First-principles data

HfRuN2 (space group P-6m2); PET-OMAD-S (machine-learned potential); lowest optical phonon frequency at Γ (imaginary shown as negative): -389.2 cm⁻¹
CdZnS2 (space group Pm), +1.5% biaxial strain in the (001) plane, other dimensions held; PBEsol; mean nearest-neighbor separation: 2.400 Å; shortest bond length from Cd to its first coordination sphere: 2.489 Å; longest Cd–neighbour distance in the first coordination sphere: 2.556 Å
ZrMo2O8, sheet; r2SCAN; valence band maximum below the vacuum level: 9.2 eV
CoAgCuPd (space group P3m1), +2.4% biaxial strain in the (0001) plane, other dimensions held; PBEsol; mean nearest-neighbor separation: 2.538 Å; shortest bond length from Co to its first coordination sphere: 2.448 Å; longest Co–neighbour distance in the first coordination sphere: 2.717 Å
ilmenite AgSbO3 (space group R-3); PBE; V/N: 14 A^3/atom; vs expt.: AgSbO3 (Fd-3m): volume 13.44 Å³/atom (298 K, diffraction)
Cs2NaBiI6 (space group Fm-3m), +0.75% biaxial strain in the (111) plane; HSE06@PBE; calculated E_g^dir: 3.198 eV
ScInAlN3 (space group C2/m); PBEsol; lowest optical phonon frequency at Γ (imaginary shown as negative): 116.4 cm⁻¹; average ε_∞: 8.151; static refractive index n(0) averaged over directions: 2.855
Cu4In3Sn (space group Pmm2), +2.4% uniaxial strain along [001], other dimensions held; MACE-MPA-0 (machine-learned potential); elastic strain energy: 3.508 meV/atom; longitudinal stress in uniaxial tension (+) or compression (−): 2.439 GPa
hafnium(III) nitride (space group F-43m); PBEsol; E_form: -1.6 eV/atom; vs expt.: HfN (Fm-3m): formation enthalpy -374 kJ/mol, or -1.94 eV/atom (298 K)
Ta3NbC4 (space group Pm-3m); PBE; incompressibility: 321 GPa
MgMn2Te3 (space group P-3m1); RPBE; net magnetic moment μ: 0.0 μB/atom
PtSTe (space group Cm); PBEsol; V/N: 21 A^3/atom
SiGe (space group P63mc); LDA; V/N: 21 A^3/atom
MgZr2O5 (space group Cmcm); PBE; effective mass of electrons: 1.54 mₑ
ZrTi3O8 (space group P-4m2), at 4 GPa; LDA; calculated E_gap: 2.0 eV
SnPbSi6 (space group R3m), -0.5% biaxial strain in the (0001) plane; PET-MAD-S 1.6 (machine-learned potential); V/N: 24 A^3/atom
ThSbSe (space group P4/nmm); SevenNet-0 (machine-learned potential); incompressibility: 72 GPa
Sb2SeTe2 (space group C2/m); PBEsol; V/N: 30 A^3/atom; vs expt.: Sb2SeTe2 (R-3m): volume 30.32 Å³/atom (302 K, diffraction)
Hg2Be2S3Se (space group P3m1); PBE; E_form: -0.4 eV/atom
KBiTi2O6 (space group Fm-3m), at 4 GPa; GLLB-SC; effective mass of electrons: 0.38 mₑ
Zr3Sn (space group Fm-3m), on the lattice of Ti3Sn; PBE (remark: without LO-TO splitting); highest optical phonon frequency at Γ: 236 cm⁻¹
KLaZr2O6 (space group I-42m), -1.2% biaxial strain in the (001) plane; r2SCAN; hole effective mass m_h* harmonically averaged over directions: 1.339 mₑ; elastic strain energy: 4.000 meV/atom; mean biaxial stress (tension positive): -3.655 GPa
WPtS4 (space group C2/m), at 3 GPa; PBE+D3(BJ); V/N: 18 A^3/atom
Al5P2As3 (space group I-4m2), -1% uniaxial strain along [100]; PBEsol; elastic strain energy: 0.806 meV/atom; longitudinal stress in uniaxial tension (+) or compression (−): -1.143 GPa
MgZnO2 (space group P4/mmm), -1.5% biaxial strain in the (100) plane; PBE; ε_s: 16
GeHfO4 (space group Cmmm), -1.6% uniaxial strain along [001]; PBE; calculated E_g^dir: 1.509 eV
ScCr2 (space group P63/mmc); WC; E_form: 0.1 eV/atom
TiSSe (space group P-3m1); r2SCAN+rVV10; DOS within ~0.2 eV of E_F: 0.223 states/eV per atom
NbP (space group I41md); PBE+D3(BJ)-ATM; incompressibility: 200 GPa; vs expt.: bulk modulus 207 GPa (synchrotron XRD in a diamond anvil cell)
Pb3Sn3S5Se (space group Cm), -1.5% biaxial strain in the (001) plane; PBEsol; longest Sn–neighbour distance in the first coordination sphere: 3.129 Å; strain perpendicular to the (001) plane: 1.206 %
rutile titanium(IV) oxide (space group P42/mnm); PBEsol; calculated E_g^dir: 1.883 eV; vs expt.: smallest direct gap 3.2 eV (rutile)
KBiHf2O6 (space group Pmm2), -1.5% uniaxial strain along [010]; PBE; elastic strain energy: 2.203 meV/atom; longitudinal stress in uniaxial tension (+) or compression (−): -3.159 GPa